Computed values

At the DFT (PBEsol) level, B2Sr (space group #191) shows a formation energy of 0.1 eV per atom. According to GLLB-SC, cubic diamond (C) (uniaxial strain ∥ [001]: +0.8%) has an electron effective mass m* of 0.38 m₀. In the lab, unstrained C (diamond, Fd-3m) shows an electron mass of 0.386 m_e (single crystal, conductivity, time-resolved cyclotron resonance). At the DFT (PBE) level, Cs3KF4 (space group Pm-3m) shows a bulk modulus of 22 GPa. According to DFT (PBEsol), C54 Si2Ti has a unit-cell edge length a of 4.758 angstrom, a lattice parameter b of 8.177 angstrom, a unit cell dimension c of 8.505 angstrom, a volumetric mass density of 4.177 g/cm³, an avg. NN distance r_NN of 2.523 angstrom and a shortest Si–neighbor distance in the first coordination shell of 2.517 angstrom. Experiment gives Si2Ti (Fddd) a = 4.8, b = 8.27, c = 8.55 Å (quoted from Rosenkranz and Frommeyer, on the paper's own axes) and a density of 4 g/cm³ (orthorhombic). At the MACE-MPA-0 (machine-learned potential) level, beta-Sn (space group I41/amd) (at 3 GPa) shows a lowest zone-center optical phonon frequency (negative if imaginary) of 50.74 cm^-1. At the DFT (PBE) level, CuPt (space group #123) (remark: doubtful: the cell and its end members may not have kept one structure) shows a mixing energy relative to Pt and Cu in the Fm-3m structure of -122.6 meV atom⁻¹. At the PBE+D2 level, AlGa2N2P (space group #119) shows a calculated E_g (direct) of 0.385 eV. At the WC level, zinc-blende AlP (at p = 4 GPa) shows a hole effective mass (harmonic mean over directions) of 0.355 m₀. At the DFT (PBEsol) level, BiScAl2N4 (space group R-3m) shows a formation energy of -0.8 eV per atom. According to DFT (PBEsol), anti-CdI2-type CTa2 (uniaxial strain ∥ [0001]: +3%) has an average Poisson strain of -0.636 %. According to DFT (PBE), BAlP2 (space group P-4m2) has an electron effective mass m* of 0.36 m₀. According to DFT (PBEsol), antiperovskite Ca3NSb (remark: without LO-TO splitting) has a highest optical phonon frequency at Γ of 319 cm^-1.